Calculated properties

* ReSTe in P63mc: r²SCAN+D3(BJ) volume 20.6 Å³ per atom; vs experiment: ReSTe (F-43m): volume 21.19 Å³/atom (diffraction)
* Na4Ag2I5Cl in C2/m, no. 12: PBEsol volume 29.6 Å³ per atom
* Ta2WB6 in R-3m, +2% uniaxial strain along [11-20]: PBEsol volume 9.0 Å³ per atom
* Rb2CdGeTe4 in I-42m: BLYP+D3 volume 36.7 Å³ per atom
* Sr2AlNbO6 in Fm-3m, +1.5% biaxial strain in the (111) plane: PBEsol volume 12.0 Å³ per atom
* ZnCoTe2 in P-4m2, no. 115: r²SCAN+rVV10 volume 26.2 Å³ per atom
* Li6Mn5SbO12 in C2/m, no. 12: PBE+U volume 10.9 Å³ per atom
* ScIn2SiTe2 in C2/c, no. 15, pressure: 1 GPa: CHGNet 0.3.0 (machine-learned potential) volume 25.9 Å³ per atom
* FeNiF6 in R-3: r2SCAN volume 11.6 Å³ per atom
* V2PtNi3 in P4/mmm, no. 123: r2SCAN volume 12.1 Å³ per atom
* Sc3BiSe2 in Immm, no. 71: PET-OMAD-S (machine-learned potential) volume 21.8 Å³ per atom
* Pt3Ni5Ge3Si5 in Cm, at 9 GPa: PET-OMat-S (machine-learned potential) volume 13.3 Å³ per atom
* Co2C in Pnnm, no. 58, uniaxial strain ε = -1.6% along [001]: r2SCAN volume 8.9 Å³ per atom; vs experiment: unstrained Co2C (Pnnm): volume 9.38 Å³/atom (diffraction)
* Cu2MnSiS3Se in Cm, no. 8: MACE-MPA-0 (machine-learned potential) volume 19.4 Å³ per atom
* ScBiO3 in Pm-3m, no. 221: PBEsol volume 13.0 Å³ per atom; vs experiment: ScBiO3 (C2): volume 13.73 Å³/atom (diffraction)
* Sn3GeSe4 in R3m, +0.5% uniaxial strain along [0001]: LDA volume 25.2 Å³ per atom
* Ba2NbMoO6 in Fm-3m: MACE-MPA-0 (machine-learned potential) (remark: not the ground state) volume 14.6 Å³ per atom
* Ni3Ag2Al in C2/m, no. 12: PBEsol volume 12.9 Å³ per atom
* Y2WMoSi2C in Cm, no. 8: PET-OMAD-S (machine-learned potential) volume 17.1 Å³ per atom
* BaAgPO4 in I-4, no. 82: HSE06 volume 19.1 Å³ per atom
* L12 ZrIr3 in Pm-3m, no. 221: SevenNet-0 (machine-learned potential) volume 15.8 Å³ per atom; vs experiment: volume 15.33 Å³/atom (diffraction)
* Al3Ga3S6TeSe2 in Cm, no. 8, +3% biaxial strain parallel to (001): HSE06 volume 24.7 Å³ per atom
* Zr4WC4 in I4/m, no. 87: HSE06 volume 13.5 Å³ per atom
* In6GaSb7 in R3: GAM volume 37.5 Å³ per atom